Simulation summary

Formula & Symmetry & System & measured & Theory & Remark & Result \\
\hline
AlPSe3 & #12 & - & - & HSE06+D3(BJ) & - & computed electronic band gap 1.5 eV \\
InGa3P3Sb & P3m1 & - & - & HSE06 hybrid DFT & - & computed electronic band gap 0.3 eV \\
SnRhZrLi & #216 & -2.25% biaxial strain in the (001) plane & - & DFT (PBEsol) & - & atomic volume 16 Å^3/atom \\
SiTe & #36 & - & - & rev-vdW-DF2 & - & atomic volume 28 Å^3/atom \\
MoTi & #139 & - & - & PET-OMAD-S (machine-learned potential) & - & atomic volume 15 Å^3/atom \\
PtIrW2 & #65 & - & - & HSE06 hybrid DFT & doubtful: it includes the strain energy of another functional's geometry & formation enthalpy -0.3 eV per atom \\
Tl4SiGe3P4 & #8 & - & - & DFT (PBEsol) & - & θD^el 250.0 K \\
ZnHgSTe & #24 & +0.75% uniaxial strain along [001] & - & Stillinger-Weber (force field) & - & atomic volume 27 Å^3/atom \\
CdZnHgMgTe4 & #8 & - & - & HSE06 hybrid DFT & - & unit-cell edge length a 16.85 angstrom; b-axis length 4.542 angstrom; lattice parameter c 7.884 angstrom; volumetric mass density 5.685 g/cc; average nearest-neighbor distance ⟨dNN⟩ 2.748 angstrom; conventional-cell β 117.9 deg \\
Zn2AgCuTi8 & #139 & - & - & WC & - & computed electronic band gap 0.0 eV \\
In2NP & #31 & - & - & DFT (PBEsol) & without LO-TO splitting & highest Γ-point phonon frequency 500 cm⁻¹ \\
Fe2Ni & Cmmm & - & - & WC & doubtful: it includes the strain energy of another functional's geometry & formation enthalpy 0.0 eV per atom \\
InAgTe2 & #121 & -0.5% biaxial strain in the (110) plane & unstrained InAgTe2 (I-42d): band gap 1.04 eV & HSE06 hybrid DFT & - & computed electronic band gap 1.7 eV \\
W2Ca3N6 & #139 & -3.6% biaxial strain in the (001) plane & - & DFT-LDA & - & DOS near EF (about ±0.4 eV) 0.108 states/eV per atom \\
Heusler Co2MnTi & Fm-3m & - & - & DFT (PBEsol) & without LO-TO splitting & highest Γ-point phonon frequency 267 cm⁻¹ \\
Zn4CaSe5 & #119 & - & - & TASK & - & computed electronic band gap 3.0 eV \\